Simulation summary

## CaHSCl (P6_3mc, hexagonal)
r²SCAN+rVV10 results
volume: 23 Å³/atom

## GaAl2As3 (I-4m2), -1% uniaxial strain along [001]
optPBE-vdW results
volume: 24 Å³/atom

## HgZn2Sn2Te5 (Imm2, orthorhombic)
DFT (r2SCAN) results
volume: 28 Å³/atom

## TiPdGe (P-62m, hexagonal)
HSE03 results
volume: 15 Å³/atom
experiment: volume 15.52 Å³/atom (293 K, diffraction)

## VNi2 (Cmcm, orthorhombic)
DFT-PBEsol results
volume: 11 Å³/atom
experiment: VNi2 (Immm): volume 11.57 Å³/atom (diffraction)

## ScZrRhCu (F-43m, cubic)
DFT (r2SCAN) results
volume: 17 Å³/atom

## Rb3As (Fm-3m, cubic)
PBEsol0 results
volume: 36 Å³/atom

## HfMn2O6 (P-31m)
r²SCAN+rVV10 results
remark: not the ground state
volume: 10 Å³/atom

## YRu (P63/mmc)
hybrid DFT (HSE06) results
volume: 23 Å³/atom

## SnHg4Se2Te3 (R3m, rhombohedral)
PET-OMAD-S (machine-learned potential) results
volume: 26 Å³/atom

## ordered MoS0.5Te1.5 (P-3m1, trigonal), (0001) in-plane biaxial strain of -1%
BEEF-vdW results
volume: 25 Å³/atom

## pyrite-type SnN2
DFT (LDA) results
volume: 11 Å³/atom

## In3GaAs3P (R3m)
GFN1-xTB (tight binding) results
volume: 26 Å³/atom

## Hf3TaSe6Te2 (P2/m, monoclinic)
rVV10 results
volume: 26 Å³/atom

## cubic BaF2 (Fm-3m), -1% biaxial strain in the (001) plane
DFT-PBEsol results
volume: 19 Å³/atom
experiment: unstrained BaF2 (Fm-3m): volume 19.86 Å³/atom (diffraction)

## Ba2LaHfO6 (C2/m, monoclinic)
hybrid DFT (HSE06) results
volume: 17 Å³/atom

## PbSc2SnO6 (R3, rhombohedral)
DFT (r2SCAN) results
volume: 13 Å³/atom

## Mg2GeO4 (Imma, orthorhombic), pressure: 8 GPa
DFT (r2SCAN) results
volume: 10 Å³/atom
experiment: Mg2GeO4 (Fd-3m) at ambient pressure: volume 10.01 Å³/atom (diffraction)

## Ag3VO4 (Imm2)
DFT (LDA) results
volume: 13 Å³/atom
experiment: Ag3VO4 (C2/c): volume 14.55 Å³/atom (153 K, diffraction)

## Ca2OTe (I-42d, tetragonal)
DFT-PBEsol results
volume: 24 Å³/atom

## ordered Cd0.4Hg0.6S0.6Se0.4 (Imm2, orthorhombic)
HSEsol results
volume: 26 Å³/atom

## CaLaAu2As2 (P-3m1)
DFT (LDA) results
volume: 22 Å³/atom

## ordered In0.25Ga0.75P (P3m1, trigonal), (10-10) in-plane biaxial strain of -3.6%
GFN1-xTB (tight binding) results
volume: 22 Å³/atom

## SnTaAsO6 (P312, trigonal)
hybrid DFT (HSE06) results
volume: 12 Å³/atom

## ordered AlW0.5Mo0.5 (P4mm, tetragonal)
PET-MAD-S 1.6 (machine-learned potential) results
volume: 15 Å³/atom

## Ti2PtS3Se3 (P3m1, trigonal)
HSE06+D3(BJ) results
volume: 19 Å³/atom

## Sn3S5Te (P31m, trigonal)
DFT (LDA) results
volume: 23 Å³/atom

## RuPdSi (P4/nmm, tetragonal)
r²SCAN+rVV10 results
volume: 15 Å³/atom

## NbCoNiSi2 (I-4m2, tetragonal)
PET-OMat-S (machine-learned potential) results
volume: 13 Å³/atom

## YScIn2N4 (P4mm), -1% biaxial strain in the (001) plane
DFT (r2SCAN) results
volume: 13 Å³/atom

## Ba4BiAsO8 (Cmmm, orthorhombic), -1.5% strain applied along the [100] axis
MACE-MPA-0 (machine-learned potential) results
volume: 17 Å³/atom

## Cs3BrI2 (P-3m1, trigonal)
DFT (r2SCAN) results
volume: 55 Å³/atom